Computed values

## rhombohedral Y₂O₃ [R3̄c]
SevenNet-0 (machine-learned potential) results
volume: 15 Å^3/atom
measured: Y2O3 (Ia-3): volume 14.90 Å³/atom (295 K, diffraction)

## tetragonal Ba₃HfTi₂O₉ [P4/mmm]
PBEsol results
volume: 13 Å^3/atom

## rock-salt BaTe [Fm3̄m]
PBE+D3(BJ) results
volume: 42 Å^3/atom
measured: volume 42.62 Å³/atom (diffraction)

## HfPtS2Se2 [P3m1]
r2SCAN+D3(BJ) results
volume: 22 Å^3/atom

## trigonal SrMg₂Bi₂ [P3̄m1]
TPSS results
volume: 32 Å^3/atom

## trigonal Mo₃Nb₃Al₂C₄ [P3̄m1], -1.5% uniaxial strain along [11-20]
LAK results
volume: 13 Å^3/atom

## Sr2SeSO2 [Cc], +3% biaxial strain in the (001) plane
PBEsol results
volume: 22 Å^3/atom

## orthorhombic MgSiP₂ [Pna2₁]
PET-OMat-S (machine-learned potential) results
volume: 21 Å^3/atom
measured: MgSiP2 (I-42d): volume 20.65 Å³/atom (diffraction)

## Sc2Ge2Te5 [P-3m1]
rev-vdW-DF2 results
volume: 29 Å^3/atom

## trigonal Ag₅InAsO₆ [P312], +0.5% biaxial strain in the (0001) plane
PBEsol results
volume: 13 Å^3/atom

## Pb3Si3C4Ge2 [P3m1]
rev-vdW-DF2 results
volume: 18 Å^3/atom

## trigonal GeSSe [P3̄m1]
r2SCAN+rVV10 results
volume: 21 Å^3/atom

## hexagonal CaY₆Li [P6̄m2]
r2SCAN results
volume: 33 Å^3/atom

## tetragonal LaYAl₂O₆ [P4/mmm]
r2SCAN results
volume: 10 Å^3/atom

## rhombohedral Er₂EuMn₉ [R3̄m]
PBE+U results
volume: 16 Å^3/atom

## tetragonal InGa₂Al₅N₈ [P4̄2m], -1.5% biaxial strain in the (001) plane
PBE results
volume: 11 Å^3/atom

## tetragonal Pb₂ZrTiO₆ [P4/mmm], at 2.5 GPa
MACE-MPA-0 (machine-learned potential) results
volume: 13 Å^3/atom

## rhombohedral TiSiC₂ [R3m]
PBEsol results
volume: 12 Å^3/atom

## Zn3S2Se [I-4m2], -0.5% biaxial strain in the (001) plane
Stillinger-Weber (force field) results
volume: 21 Å^3/atom

## MgCdAlGa3S8 [R3m]
MACE-MPA-0 (machine-learned potential) results
volume: 20 Å^3/atom

## V2Ga4O9 [Pbam]
PBE+U results
volume: 13 Å^3/atom

## rhombohedral Ga₅ScN₆ [R3]
PBEsol results
volume: 12 Å^3/atom

## Mg2GeTiO6 [Cc]
r2SCAN results
volume: 12 Å^3/atom

## orthorhombic Ga₄TeSeS₂ [Fmm2], -1% uniaxial strain along [001]
r2SCAN results
volume: 24 Å^3/atom

## beta-Si₃N₄
CHGNet 0.3.0 (machine-learned potential) results
volume: 11 Å^3/atom
measured: volume 10.40 Å³/atom (295 K, diffraction)

## rhombohedral Pd₆GeBi [R3̄m], +3% biaxial strain in the (0001) plane
MACE-MPA-0 (machine-learned potential) results
volume: 17 Å^3/atom

## Fe2Pt3Mn3 [P4mm]
PBEsol results
remark: doubtful
volume: 13 Å^3/atom

## orthorhombic Mg₃PAs [Pmm2], -3% biaxial strain in the (010) plane
PBEsol results
volume: 22 Å^3/atom

## monoclinic Ti₂Mo₃Ni [Cm], at 1.5 GPa
PBE results
volume: 15 Å^3/atom

## half-Heusler ScPtSb
PBEsol results
volume: 21 Å^3/atom

## Fe9Co5Ni2 [P4/mmm], -1.2% uniaxial strain along [100]
PET-OMat-S (machine-learned potential) results
volume: 11 Å^3/atom

## Zr2GeSiTe8 [Pmmm]
PBE results
volume: 32 Å^3/atom